Simulation summary

KCr3O8 (space group C2/m)
functional: HSE06 hybrid DFT
volume per atom: 15 Å^3/atom
observed: volume 14.85 Å³/atom (diffraction)

Sc3IrAl3Si2 (space group P-62m, no. 189)
functional: r2SCAN meta-GGA
volume per atom: 17 Å^3/atom

Ba5In2Bi6 (space group Pbam, no. 55)
functional: r2SCAN+rVV10
volume per atom: 40 Å^3/atom

Sr3Ga2O6 (space group I4/mmm, no. 139)
functional: r2SCAN meta-GGA
volume per atom: 14 Å^3/atom

Co7Pt (space group Fm-3m, no. 225)
functional: DFT (PBEsol)
volume per atom: 11 Å^3/atom

Zn3TeS2 (space group Imm2, no. 44)
functional: HSE06 hybrid DFT
volume per atom: 23 Å^3/atom

stannite Cu2CdSiTe4 (space group I-42m, no. 121)
functional: r2SCAN meta-GGA
volume per atom: 28 Å^3/atom

Sc5C (space group R-3m, no. 166)
functional: r2SCAN meta-GGA
volume per atom: 22 Å^3/atom

erbium selenite (space group P-1, no. 2)
functional: r2SCAN meta-GGA
volume per atom: 14 Å^3/atom
observed: volume 14.99 Å³/atom (diffraction)

MgGeI2Br2 (space group R-3m, no. 166)
functional: HSE06+D3
volume per atom: 31 Å^3/atom

MgNi4O8 (space group R-3m)
functional: r2SCAN+U
volume per atom: 10 Å^3/atom

Lu2O2(O2) (space group C2/m, no. 12)
functional: r2SCAN meta-GGA
volume per atom: 12 Å^3/atom

fcc thallium
functional: r2SCAN meta-GGA
volume per atom: 30 Å^3/atom
observed: Tl (P63/mmc): volume 28.57 Å³/atom (297 K, diffraction)

Y4C7 (space group P21/c, no. 14)
functional: r2SCAN meta-GGA
volume per atom: 14 Å^3/atom

NbV7C8 (space group Fm-3m), no spin
functional: r2SCAN meta-GGA
volume per atom: 9 Å^3/atom

SnH3CPO3 (space group P21/c, no. 14)
functional: r2SCAN+rVV10
volume per atom: 12 Å^3/atom
observed: volume 12.76 Å³/atom (293 K, diffraction)

Pt15B16As (space group Cm, no. 8), no spin
functional: r2SCAN meta-GGA
volume per atom: 12 Å^3/atom

Li2NiSn3O8 (space group R-3m, no. 166)
functional: r2SCAN meta-GGA
volume per atom: 12 Å^3/atom

tricalcium aluminate (space group I4/mmm, no. 139)
functional: r2SCAN meta-GGA
volume per atom: 11 Å^3/atom
observed: Ca3Al2O6 (Pm-3m): volume 13.43 Å³/atom (diffraction)

AgAuS (space group P21/m, no. 11)
functional: r2SCAN meta-GGA
volume per atom: 23 Å^3/atom

NbPd4Pt4 (space group I4/mmm)
functional: r2SCAN meta-GGA
volume per atom: 15 Å^3/atom

CsCd(NO3)Br2 (space group P63/mmc, no. 194)
functional: r2SCAN+rVV10
volume per atom: 26 Å^3/atom

ScWSi (space group Pnma, no. 62)
functional: r2SCAN meta-GGA
volume per atom: 17 Å^3/atom

FeCoSn2 (space group P2/m, no. 10)
functional: r2SCAN meta-GGA
volume per atom: 18 Å^3/atom